Calculated properties

formula; space group; system; method; remark; result; measured
(100)-oriented LiBiO2 surface; Ibam; -; r2SCAN+D4; -; IP 5.11 eV; -
Si: the Si(001) surface with 1 N, 2 O and 2 H added, structure 219e4c; -; -; our DFT code (PBEsol); -; E − E_start -3.94 eV; -
tantalum-doped WS2 with a dopant concentration of 10^19.3 cm⁻³, annealed at 425 °C after growth at 600 °C, an anion share of 0.3 and a hydrogen partial pressure of 10^−3.5 bar; -; -; VASP (PBEsol with hybrid band edges); "hydrogen from H2 or its compound with the anion, whichever gives it the lower chemical potential; an upper limit"; log10 of the compensating charge concentration in cm⁻³ 12; -
(110)-oriented La3Ac surface; Pm-3m; -; PBE; -; vacuum work function 2.93 eV; -
(001)-oriented ZrIr5AuAl3 surface; I4/mmm; -; r2SCAN; -; vacuum work function 4.59 eV; -
Y5Sn3; P63/mcm; no spin; r2SCAN; -; volume per atom 28.6 Å^3/atom; Y5Sn3 (P63/mcm): volume 28.03 Å³/atom (diffraction)
GaSb with 40% AlSb, doped with 10^18 cm⁻³ Zn, grown at 520 °C with anion share 0.5 and 10^−3 bar of hydrogen, annealed at 350 °C; -; -; our DFT code (r2SCAN); an upper limit; log10 of the compensating charge concentration in cm⁻³ 12; -
ZnTe:P (N_P = 10^17.62 cm⁻³, T_growth = 1000 °C, anion share = 0); -; -; VASP (PBEsol); in holes, at the solubility limit; log₁₀ of the upper limit on doping in cm⁻³ 20.41; -
HfAgGa; P-6m2; -; r2SCAN; -; volume per atom 17.8 Å^3/atom; -
BAs:Be (25% BP, [Be] = 10^18.78 cm⁻³, growth temperature 900 °C, anion share 0); -; -; VASP (PBEsol); -; "log10 of the hole concentration in cm⁻³ 18.78; dopant supersaturation -0.380 eV"; -
VZn3; Pm-3m; -; PBE; -; formation enthalpy -0.05 eV atom⁻¹; -
TlAlS2; C2/m; -; HSE06; -; formation enthalpy -0.97 eV atom⁻¹; -
(Nb, F) co-doped WS2–30% MoS2 (10^20.7 cm⁻³ Nb, 10^18 cm⁻³ F) annealed at 550 °C after growth at 900 °C in 10^−4 bar of hydrogen at anion share 1; -; -; VASP (PBEsol with hybrid band edges); hydrogen from H2 or its compound with the anion, whichever gives it the lower chemical potential; "log10 of the hole concentration in cm⁻³ 20.70; dopant supersaturation 0.301 eV"; -
(0001)-oriented ordered BTe0.5Se0.5 surface; P-3m1; -; HSE06, with the vacuum from r2SCAN+rVV10; -; "ionization energy (HSE06) 5.39 eV; hybrid-functional (HSE06) electron affinity at the most stable facet 3.28 eV"; -
Au in Cu at 620 °C and −1.5 GPa; -; -; PBEsol; positive pressure is hydrostatic tension; "binding energy of the vacancy–solute complex 0.156 eV; exchange activation energy 0.820 eV; solute relaxation volume Ω_rel 6.63 Å^3"; -
YF3; P63/m; (12-30) surface; r2SCAN; -; surface energy σ 0.57 J/m²; -
ScCo2Si2; I4/mmm; interstitial H; r2SCAN; -; "E_b of one added H atom -0.41 eV; ΔV on adding one H atom 1.8 Å^3; difference in total cell magnetic moment (with minus without one interstitial H atom) 0.00 μB"; -
(001)-oriented BaNiRuP2 surface; P4/nmm; another cut, no spin; r2SCAN+rVV10; -; surface energy σ 1.16 J/m²; -
ordered BeTe0.25Se0.75; P3m1; -; vdW-DF-cx; -; volume per atom 18.5 Å^3/atom; -
CaLaCuO4; I4mm; -; r2SCAN; -; "maximum local magnetic moment 0.77 μB; saturation magnetic polarisation J_s 0.00 T; min(E_non-FM) − E_FM -151.8 meV per magnetic atom"; -
Pt/Ru(0001); -; -; our DFT code (PBE); -; "ε_d -2.70 eV; energy change of the most favourable swap with the second atomic layer 0.61 eV; energy of adsorbed OH above the scaling-relation value 0.04 eV; overpotential for oxygen electroreduction 0.691 V; hydrogen evolution reaction (HER) overpotential 0.13 V"; -
Li2W2O7; I4/mmm; (010) surface; HSE06, with the vacuum from r2SCAN+rVV10; -; "ionization energy (HSE06) 9.92 eV; hybrid-functional (HSE06) electron affinity at the most stable facet 7.51 eV"; -
tetragonal bismuthyl chloride; P4/nmm; -; r2SCAN; -; volume per atom 19.1 Å^3/atom; volume 18.49 Å³/atom (293 K, diffraction)
SiMe(tBu)2(OMe), 375 °C; -; -; B3LYP-D3(BJ); -; "E_TS(oxide) 1.13 eV; oxide-surface reaction energy -0.45 eV"; -
MoS2: monolayer MoS2 with 1 Cl, 1 N and 1 H added, and 1 S removed, structure 913f02; -; -; r2SCAN; -; E − E_start -1.64 eV; -
CuThNS; P4/nmm; -; r2SCAN+rVV10; -; net spin moment 0.00 μB/atom; -
Li2Ca3Mg2F12; I41/acd; -; r2SCAN; -; net spin moment 0.00 μB/atom; -
Th2N2Se; P-3m1; -; r2SCAN; -; formation enthalpy -2.20 eV atom⁻¹; -
Y4Ni2CdSn; I4/mcm; -; r2SCAN; -; volume per atom 24.2 Å^3/atom; -
BaAgAs; P63/mmc; -; r2SCAN; -; net spin moment 0.00 μB/atom; -
(0001)-oriented Pb7Ge2Te10 surface; R-3m; -; r2SCAN; -; vacuum work function 5.60 eV; -
Ta2MoAu; Fm-3m; -; r2SCAN+rVV10; -; net spin moment 0.00 μB/atom; -